First-principles data

At the DFT-PBE level, ordered TiSi<sub>0.625</sub>Ge<sub>0.375</sub> [C2/m] (-3% biaxial strain in the (100) plane) shows a cell volume per atom of 14.9 Å^3/atom. At the DFT (r2SCAN) level, AlB<sub>2</sub>P<sub>2</sub>As [P3m1] shows a cell volume per atom of 15.2 Å^3/atom. According to SevenNet-0 (machine-learned potential), AlGaCu<sub>2</sub>O<sub>4</sub> [P2/m] has a cell volume per atom of 10.8 Å^3/atom. According to DFT-PBEsol, tetragonal ZrOS [P4/nmm] (-1% uniaxial strain along [110]) has a cell volume per atom of 13.4 Å^3/atom. Experiment gives unstrained ZrOS (P213) a volume of 15.40 Å³/atom (diffraction). At the DFT-PBE level, rammelsbergite (NiAs<sub>2</sub>) [Pnnm] (+2.4% biaxial strain in the (001) plane) shows a cell volume per atom of 17.1 Å^3/atom. When unstrained NiAs2 (Pnnm) is measured, the volume is 16.29 Å³/atom (diffraction). According to DFT-PBE, BiLaPb<sub>2</sub>O<sub>6</sub> [P4/mmm] has a cell volume per atom of 17.6 Å^3/atom. According to DFT-PBEsol, TiMo3N4 [P-6m2] has a cell volume per atom of 9.7 Å^3/atom. At the DFT (r2SCAN) level, rocksalt NaCl [Fm-3m] shows a cell volume per atom of 21.9 Å^3/atom. Measurements on it find a volume of 21.99 Å³/atom (293 K, diffraction). At the PET-OMat-S (machine-learned potential) level, ordered Hf<sub>0.5</sub>Zr<sub>0.5</sub>S<sub>2</sub> [I-4m2] shows a cell volume per atom of 24.2 Å^3/atom. According to DFT (LDA), MoVGe<sub>4</sub> [Pmc2<sub>1</sub>] has a cell volume per atom of 15.0 Å^3/atom. At the GFN1-xTB (tight binding) level, Si<sub>3</sub>CGe<sub>2</sub> [P3m1] (-4.5% biaxial strain in the (0001) plane) shows a cell volume per atom of 17.7 Å^3/atom. According to PET-OMAD-S+D3(BJ) (machine-learned potential), WMoS4 [C2/m] (at 6 GPa) has a cell volume per atom of 15.4 Å^3/atom. According to DFT (r2SCAN), GaAgTe<sub>2</sub> [I-42d] has a cell volume per atom of 30.7 Å^3/atom. Experimentally, GaAgTe2 (I-42d) has a volume of 29.51 Å³/atom (diffraction). According to rigid-ion Morse (force field), rocksalt CaO has a cell volume per atom of 13.6 Å^3/atom. As measured, CaO (Fm-3m) has a volume of 13.94 Å³/atom (298 K, diffraction). At the PBEsol+D3(BJ) level, SiO2 [Cc] shows a cell volume per atom of 13.1 Å^3/atom. Experiment gives it a volume of 14.74 Å³/atom (diffraction). At the rev-vdW-DF2 level, TiSi<sub>2</sub>O<sub>6</sub> [C2] shows a cell volume per atom of 14.0 Å^3/atom.